DFT results

- tetragonal In₂Ag (I4/mmm, #139): WC DOS within ~0.2 eV of EF 0.368 states/eV per atom, average electron speed at the Fermi level 12.19 10⁵ m/s
- orthorhombic Sn₂Cu₃Ag₃ (Pmm2, #25), +1% biaxial strain in the (001) plane: LDA average volume per atom 16 Å^3/atom
- ZrTiAs2 (P-6m2), P-6m2 order with 9% unlike pairs: PBEsol formation energy -1.1 eV per atom
- beta-AlGaO₃ (C2/m, #12), +1.2% biaxial strain in the (010) plane: PBE+D3 calculated lowest direct bandgap 2.886 eV; vs measured: AlGaO3 (alloy, R-3c): band gap = 6.45 eV (film, XPS energy-loss onset)
- BAlSb2 (P-4m2), +2.4% uniaxial strain along [110]: PBEsol strain energy Es 2.880 meV atom⁻¹, applied uniaxial stress (σ > 0 for tension) 1.860 GPa
- trigonal Be₂MgAs₂ (P3̄m1, #164): r2SCAN+D4 average volume per atom 16 Å^3/atom
- Al3As2PO12 (C2): HSEsol calculated lowest direct bandgap 6.029 eV
- monoclinic GeSi₂N₄ (Pm, #6), -2.25% biaxial strain in the (010) plane: PBE directionally averaged hole effective mass (harmonic mean) 1.123 mₑ, average in-plane normal stress (+ tensile, − compressive) -11.26 GPa